r²SCAN gives orthorhombic CaMgF4 (space group Cmcm, No. 63) (remark: doubtful) a cell length b of 14.87 Å.

PET-OMat-S+D3(BJ) (machine-learned potential) gives trigonal ScGaWO6 (space group P-31c, No. 163) a cell volume per atom of 11.4 Å^3/atom.

PBEsol predicts that orthorhombic CuAl (space group Cmcm, No. 63) has a computed Eg of 0.00 eV. When CuAl (body-centered orthorhombic) is measured, the band gap is 0 eV (metallic, no gap).

HSE06 predicts that KTlI2 (space group R-3m) has an elastic modulus C33 of 17.37 GPa, an elastic modulus C44 of 9.51 GPa, a ν (Hill average) of 0.296, an aggregate compressional wave velocity VP of 2.117 km s⁻¹, an isotropic aggregate VS of 1.139 km s⁻¹ and a θD from the mean sound velocity of 106.1 K.

r²SCAN gives GaAl3N2As2 (space group Cm) (-1% biaxial strain in the (010) plane) a lattice parameter along the a axis of 12.82 Å, a cell length b of 3.578 Å, a lattice constant c of 6.075 Å, a volumetric mass density of 4.406 g cm⁻³, a mean nearest-neighbor separation of 2.067 Å and a smallest first-neighbour distance of nitrogen of 1.958 Å.

optB88-vdW gives Ba2PbWO6 (space group C2/m) a θD from the mean sound velocity of 249.2 K.

rev-vdW-DF2 predicts that NbMo3S2Se6 (space group P-6m2) has a cell volume per atom of 20.2 Å^3/atom.

HISS+SOC gives HfPo (space group P63/mmc) (remark: doubtful) an average electron speed at the Fermi level of 4.514 10⁵ m/s.

PET-OMat-S (machine-learned potential) predicts that Mn2CoPt2Pd3 (space group Amm2) has a G_Hill of 61.69 GPa, a Young's modulus (Voigt–Reuss–Hill average) of 160.9 GPa, a ν (Hill average) of 0.304, an aggregate compressional wave velocity VP of 4.183 km s⁻¹, an isotropic aggregate VS of 2.220 km s⁻¹ and a θD from the mean sound velocity of 302.5 K.

PET-OMAD-S (machine-learned potential) predicts that Al2B2P3Sb (space group P3m1) has a lowest ω_opt(Γ) (< 0 if imaginary) of 19.28 cm⁻¹.

LDA predicts that scheelite-type PWO (+1% uniaxial strain along [001], other dimensions held) has a computed min. direct gap of 3.390 eV. Experimentally, unstrained PbWO4 (I41/a) has an optical gap of 4.2 eV (room-temperature reflectance maximum).

rMS-RPBEl predicts that cubic silver (space group Pm-3n, No. 223) has a cell volume per atom of 17.8 Å^3/atom. When Ag (Fm-3m) is measured, the volume is 17.05 Å³/atom (293 K, diffraction).